orthorhombic BiOI (No. 62)
functional: r2SCAN+rVV10
computed minimum direct band gap: 2.439 eV
observed: BiOI (P4/nmm): smallest direct gap = 1.94 eV (298 K, optical absorption)

Cd2SeSO8 (Pm), -1% biaxial strain in the (001) plane
functional: PBE
computed minimum direct band gap: 2.510 eV

tetragonal AgI (No. 129), biaxially strained by -1.5% in the (001) plane
functional: r2SCAN0
computed minimum direct band gap: 3.177 eV
observed: unstrained AgI (wurtzite, P63mc): band gap = 2.8 eV (300 K)

monoclinic ordered Cd0.75Hg0.25O (No. 12)
functional: HSE06
computed minimum direct band gap: 1.384 eV

tetragonal In2AsAlN4 (No. 82)
functional: HSE06
computed minimum direct band gap: 1.241 eV

orthorhombic NaAgH2O2 (No. 28)
functional: HSE06@PBE
computed minimum direct band gap: 2.751 eV

trigonal Ga3P2As (No. 156), strained +4.5% in shear between [11-20] and [0001]
functional: GW (G0W0@PBE)
computed minimum direct band gap: 1.962 eV

CaIrO3-type Ga2O3 (No. 63)
functional: PBEsol
computed minimum direct band gap: 1.526 eV
observed: Ga2O3 (β, monoclinic, C2/m): smallest direct gap = 4.76 eV

trigonal BeCdO2 (No. 156)
functional: PBEsol
computed minimum direct band gap: 0.717 eV

orthorhombic ordered CdSe0.5S0.25Te0.25 (No. 25), ε = +3% along [100], all other strain components zero
functional: HSE06@PBE
computed minimum direct band gap: 1.126 eV

monoclinic ordered YSc1.5In0.5N3 (No. 8)
functional: rev-vdW-DF2
computed minimum direct band gap: 0.897 eV

ZrSi2O6 (C2)
functional: PBE
computed minimum direct band gap: 5.384 eV

monoclinic Y2HfGeO7 (No. 8)
functional: r2SCAN
computed minimum direct band gap: 2.936 eV

tetragonal TiSi5N8 (No. 82)
functional: HSE06
computed minimum direct band gap: 4.260 eV

rhombohedral ordered AlP0.5Sb0.5 (No. 160)
functional: HSE03
computed minimum direct band gap: 0.954 eV

tetragonal NaBiZr2O6 (No. 99)
functional: r2SCAN
computed minimum direct band gap: 3.313 eV

NaCl-type LiBr, P = 10 GPa
functional: HSE06
computed minimum direct band gap: 7.331 eV
observed: LiBr (Fm-3m) at ambient pressure: band gap = 7.6 eV

In5GaN6 (P-4m2)
functional: PBE0
computed minimum direct band gap: 1.438 eV

vacancy-ordered double perovskite Cs2HfCl6
functional: HSE06@PBE
computed minimum direct band gap: 5.824 eV
observed: optical gap = 5.6 eV (powder, photoluminescence excitation maximum of the intrinsic 375 nm emission)

monoclinic Cs2BiSbTe4 (No. 12)
functional: LDA
computed minimum direct band gap: 1.174 eV

tetragonal ordered CsCl0.5Br0.5 (No. 99), biaxially strained by -0.5% in the (001) plane
functional: PBE0@PBE
computed minimum direct band gap: 6.359 eV

AgLiTaNbO6 (R3), on the lattice of NaLiTaNbO6
functional: HSE06@PBE
computed minimum direct band gap: 4.235 eV

wurtzite InP (P63mc)
functional: HSE06@PBE
computed minimum direct band gap: 1.159 eV
observed: InP (P63mc): band gap = 1.42 eV (nanostructure, 300 K, photoluminescence)

tetragonal HgBr (No. 139), -1.6% [100] uniaxial strain
functional: LDA (VWN)
computed minimum direct band gap: 2.438 eV